Computed values

[r2SCAN0] perovskite TiYO3: volume = 11.4 Å³ per atom [experiment: volume = 11.47 Å³/atom (127 K, diffraction)]
[PBE+U] hauerite (MnS2) (Pa-3): isotropic shear modulus = 32.0 GPa, isotropic Young's modulus = 81.4 GPa, isotropic Poisson's ratio = 0.273, elastic constant C11 = 104 GPa, elastic constant C12 = 38.0 GPa, elastic constant C13 = 38.0 GPa
[r2SCANh] CuHgSe2O6 (#14): theoretical least direct gap = 3.19 eV
[DFT (PBEsol)] Co2TiGa (Fm-3m): formation energy = -0.56 eV per atom [experiment: formation enthalpy = -217 kJ/mol (give or take 0.027, at 298 K, by direct synthesis calorimetry)]
[BLYP] pyrochlore Y2Ti2O7 (Fd-3m): formation energy = -3.48 eV per atom [experiment: formation enthalpy = -3874 kJ/mol (298 K)]
[rVV10] α-molybdenum disilicide: elastic constant C33 = 480 GPa, elastic constant C44 = 189 GPa, elastic constant C66 = 187 GPa [experiment: C33 = 514.5 GPa, C44 = 204.2 GPa, C66 = 193.6 GPa]
[DFT (r2SCAN)] alpha-beryllium chloride: volume = 23.8 Å³ per atom [experiment: volume = 22.58 Å³/atom (diffraction)]
[optB86b-vdW] D023 ZrAl3 (I4/mmm): lattice constant a = 4.004 Å, lattice constant c = 17.274 Å [experiment: a = 4.014, c = 17.315 Å (powder X-ray diffraction)]
[DFT (r2SCAN)] Cs2CuCl4 (cesium tetrachlorocuprate) (#62): longitudinal speed of sound = 2.44 km/s, transverse speed of sound = 1.18 km/s, Debye temperature = 121 K
[vdW-DF3-opt2] LaB4 (lanthanum tetraboride) (#127): lattice constant a = 7.287 Å, lattice constant c = 4.167 Å [experiment: a = 7.323, c = 4.181 Å (tetragonal)]
[revTPSS] K3B6O10Br (#160): lattice constant a = 10.164 Å, lattice constant c = 8.993 Å [experiment: a = 10.115, c = 8.859 Å (293 K, diffraction)]
[revPBE+D3] rocksalt strontium oxide: highest phonon at Γ with LO-TO splitting = 461 cm⁻¹, LO phonon at Γ = 461 cm⁻¹ [experiment: zone-centre LO phonon = 487 cm⁻¹ (cubic)]
[PET-MAD (a learned potential that was trained on r2SCAN), at its own relaxed structure and not DFT's] Rh3Th7 (#186): formation energy = -0.68 eV per atom [experiment: formation enthalpy = -0.7849 eV/atom (hexagonal, 298 K)]
[vdW-DF3-opt2] bcc niobium: isotropic shear modulus = 24.9 GPa, isotropic Young's modulus = 71.4 GPa, isotropic Poisson's ratio = 0.434, elastic constant C11 = 254 GPa, elastic constant C12 = 142 GPa, elastic constant C13 = 142 GPa [experiment: shear modulus = 37.5 GPa (bcc), Young's modulus = 103 GPa (wire), Poisson's ratio = 0.397 (bcc, 298 K), C11 = 245.5 GPa (single crystal, 298 K), C12 = 134.5 GPa (bcc, single crystal, 300 K, adiabatic)]
[vdW-DF3-opt2] otavite (cadmium carbonate) (#167): bulk modulus = 101 GPa [experiment: bulk modulus = 97 GPa (calcite structure, powder, 300 K, high-pressure energy-dispersive XRD)]
[LAK] EuB6 (europium hexaboride) (#221): volume = 10.4 Å³ per atom [experiment: volume = 10.51 Å³/atom (diffraction)]